{"formula": "Sr2ZrTiO6", "sg": "P4/mmm, No. 123", "case": "under 4 GPa", "xc": "PET-MAD-S 1.6 (machine-learned potential)", "V/N [Å^3/atom]": 12.8}
{"formula": "zirconium(III) nitride", "sg": "P6_3/mmc, No. 194", "case": "[0001] axis strained uniaxially by -0.5%", "xc": "PET-OMat-S (machine-learned potential)", "V/N [Å^3/atom]": 12.1, "experiment": "unstrained ZrN (Fm-3m): volume 11.99 Å³/atom (diffraction)"}
{"formula": "BaZrNi8Sn2", "sg": "Cmmm, No. 65", "xc": "MACE-MPA-0 (machine-learned potential)", "V/N [Å^3/atom]": 15.8}
{"formula": "2H-gallium monoarsenide", "xc": "DFT-PBE", "V/N [Å^3/atom]": 23.7, "experiment": "GaAs (F-43m): volume 22.59 Å³/atom (diffraction)"}
{"formula": "ZnIn2", "sg": "I4/mcm", "case": "+2.4% uniaxial strain along [001]", "xc": "AM05", "V/N [Å^3/atom]": 21.8}
{"formula": "ZrAgTeSe", "sg": "R3m, No. 160", "case": "under 4 GPa", "xc": "PET-OMAD-S (machine-learned potential)", "V/N [Å^3/atom]": 21.7}
{"formula": "MnCo7", "sg": "P4/mmm, No. 123", "case": "(110) in-plane biaxial strain of +1%", "xc": "DFT-PBE", "V/N [Å^3/atom]": 11.4}
{"formula": "chalcopyrite CuGaSe2", "sg": "I-42d", "xc": "rSCAN", "V/N [Å^3/atom]": 21.9, "experiment": "volume 21.76 Å³/atom (293 K, diffraction)"}
{"formula": "FeCoGa2", "sg": "P4/mmm, No. 123", "case": "[110] axis strained uniaxially by -3.6%", "xc": "DFT-PBEsol", "V/N [Å^3/atom]": 11.4}
{"formula": "Mn5FeSn2", "sg": "Amm2", "case": "-2.4% biaxial strain in the (010) plane", "xc": "PET-OMat-S (machine-learned potential)", "V/N [Å^3/atom]": 13.5}
{"formula": "Al2NP", "sg": "P3m1, No. 156", "xc": "AM05", "V/N [Å^3/atom]": 15.1}
{"formula": "Ga2PSb", "sg": "R3m, No. 160", "xc": "DFT-PBE", "V/N [Å^3/atom]": 25.3}
{"formula": "PbSi5N8", "sg": "Pm, No. 6", "xc": "GFN1-xTB (tight binding)", "V/N [Å^3/atom]": 12.3}
{"formula": "SnPbS2", "sg": "P4/mmm, No. 123", "xc": "DFT-PBEsol", "V/N [Å^3/atom]": 24.7}
{"formula": "α-quartz GeO2", "sg": "P3121", "case": "+0.75% uniaxial strain along [11-20]", "xc": "rigid-ion Morse (force field)", "V/N [Å^3/atom]": 16.8, "experiment": "unstrained GeO2 (P3221): volume 13.53 Å³/atom (diffraction)"}
{"formula": "delta-molybdenum mononitride", "sg": "P6_3mc, No. 186", "xc": "DFT (r2SCAN)", "V/N [Å^3/atom]": 10.0, "experiment": "volume 10.01 Å³/atom (diffraction)"}